First-principles data

compound & symmetry & case & method & remark & result & experimental value \\
\hline
L12 Pd₃V & - & lead at the vanadium position (Pb_V), 1-in-8 replacement & r²SCAN & not the ground state; doubtful & substitution energy -0.2 eV & - \\
SnCoNa₂O₄ & P2/m & chlorine at the oxygen position (Cl_O) (3-fold site), 1-in-16 replacement & r²SCAN & - & lattice constant a 5.594 Å; lattice constant b 3.125 Å; lattice constant c 5.770 Å; mean distance from the doped site to its 3 nearest neighbours 2.424 Å; change in volume per atom 4.289 % & - \\
Ga₂SrB₂O₇ & Cmcm & neutral interstitial gallium (Gaᵢ), calculated in a cell of 48 atoms & r2SCAN+D3(BJ)-ATM & - & net spin moment of the cell 1 μB; largest spin moment on one atom 0.137 μB & - \\
(100) Ti₅Te surface & Cmmm & t_film = 8.1 Å & MVS & - & density of states within about 0.2 eV of the Fermi level 1.209 states/eV per atom & - \\
In₃AgPdIrY₃ & P3 & - & r2SCAN+D3(BJ) & - & density of states within about 0.4 eV of the Fermi level 0.512 states/eV per atom & - \\
(010) Pd₂MoSi₃ surface & Pmc2₁ & t_film = 18.3 Å & GGA-PBEsol & - & density of states within about 0.2 eV of the Fermi level 0.375 states/eV per atom & - \\
CuSrNaF₆ & P312 & neutral interstitial strontium (Srᵢ), calculated in a cell of 27 atoms & GAM & - & net spin moment of the cell 4 μB; largest spin moment on one atom 1.004 μB & - \\
(010) ZnTi₂Ge₃ surface & Amm2 & t_film = 9.1 Å & HSE & - & calculated band gap 0.0 eV & - \\
SnCuZr & P31m & neutral tin antisite on the zirconium site (Sn_Zr), 27-atom supercell, referenced to the pure elements & GGA-PBEsol & - & formation energy 1.6 eV & - \\
Ga₄In₂BP₇ & Cm & - & SCAN+rVV10 & - & calculated widest gap near the Fermi level 0.997 eV; calculated gap between filled and empty levels 0.997 eV & - \\
(100) Mn₂YGeSi surface & I4mm & t_film = 3.9 Å & HSE & doubtful & density of states within about 0.2 eV of the Fermi level 0.345 states/eV per atom & - \\
As4S3Te3 & - & sheet & PBEsol+D3(BJ) & doubtful & electron affinity 5.0 eV & - \\
SnCd₂Zn₄O₈ & I4/mmm & - & GGA-PBEsol & - & volume 12 Å³/atom & - \\
NiCoRu & C2/m & - & r²SCAN & - & formation energy 0.2 eV/atom & - \\
Ga₅InTe₃Se₃ & - & nanosheet & HSE & doubtful & electron affinity 3.4 eV & - \\
(100) Rh₂UGe₂ surface & P4/nmm & t_film = 6.2 Å & PBEsol+SOC & not the ground state; doubtful: differences from other cells or methods may come from unequal k-meshes, smearings or other settings & density of states within about 0.2 eV of the Fermi level 1.705 states/eV per atom; largest orbital moment on one atom, in size 2.517 μB & - \\
La3GeN & P4/mbm & (100) surface, 10.5 Å film & r²SCAN & - & work function 2.1 eV & - \\
(101) Rh₃Mn₂Mg surface & P4/mmm & t_film = 11.4 Å & DFT-LDA & - & net magnetic moment 1.3 μB/atom & - \\
Pt₅Rh₃ & I4/mmm & zinc at the platinum position (Zn_Pt) (next to 8 Pt and 4 Rh), 20% Zn-doped & r²SCAN & - & lattice constant a 5.457 Å; lattice constant c 7.740 Å; mean distance from the doped site to its 12 nearest neighbours 2.731 Å; change in volume per atom -2.000 % & - \\
TiAu9 & C2/m & neutral Au vacancy (site 2 of 5), 30-atom cell, Au-rich & HSE & doubtful: it includes the strain energy of another functional's geometry & formation energy 0.7 eV & - \\
Fe₂La₂O₃S₂ & I4/mmm & - & HSE & - & largest spin moment on one atom 3.442 μB & ordered moment 3.3 μB (anti-Sr2MnO2Mn2Sb2 type, tetragonal, for Fe, 1.8 K, neutron powder diffraction) \\
Ga₅IrHf & P4/mmm & - & SevenNet-l3i5 (machine-learned potential) & doubtful: it relaxed to a cell whose proportions differ from the given one's by over 8% & shear modulus (Hill average) 18.95 GPa; Young's modulus (Hill average) 53.70 GPa; elastic constant C11 154.5 GPa; elastic constant C12 60.35 GPa; elastic constant C13 100.2 GPa; elastic constant C33 144.9 GPa & - \\
(100) BiSn₂Ga₂ surface & P4/mbm & t_film = 8.5 Å & DFT-LDA & - & work function 4.4 eV & - \\
(110) GaFrSSe surface & P1̄ & t_film = 10.6 Å & GGA-PBEsol & - & surface energy 0.3 J/m2 & - \\
(001) Pd₃Ta surface & Pmmn & t_film = 4.8 Å & optB88-vdW & - & calculated band gap 0.0 eV & - \\
TlGeF₂Br & P2₁/m & nanosheet, 1 layer thick & HSE & doubtful: the cell may not be fully relaxed & calculated band gap 3.8 eV & - \\
NiPtCo₂ & I4/mmm & - & r²SCAN & - & formation energy -0.1 eV/atom & - \\
Ga₇As₂Sb₅ & I4̄m2 & tellurium at the antimony position (Te_Sb) (site 3 of 3), 1-in-10 replacement & r²SCAN & - & lattice constant a 4.276 Å; mean distance from the doped site to its 4 nearest neighbours 2.740 Å; change in volume per atom 1.391 % & - \\
Ca4Pt3Ag & R-3m & neutral Ca-on-Ag antisite, 32-atom cell & N12 & - & density of states within about 0.4 eV of the Fermi level 0.363 states/eV per atom & - \\
ordered Rb₀.₅K₀.₅AgTe & P3̄m1 & manganese at the silver position (Mn_Ag), 1-in-8 replacement & r²SCAN & doubtful: the moment doesn't fit the electron count, so bands are partly filled on this k-mesh & net spin moment of the cell 4.222 μB; largest spin moment on one atom 4.038 μB & - \\
NiMoSrP₂ & I4̄m2 & neutral vacant nickel site (Va_Ni), calculated in a cell of 25 atoms & PBEsol+DMFT & - & largest lasting moment of a d shell in the paramagnet 0.161 μB; largest instantaneous moment of a d shell 1.763 μB & - \\
indium vanadate-V & - & hafnium at the vanadium position (Hf_V), 1-in-4 replacement & r²SCAN & - & net spin moment of the cell 1 μB; largest spin moment on one atom 0.418 μB & - \\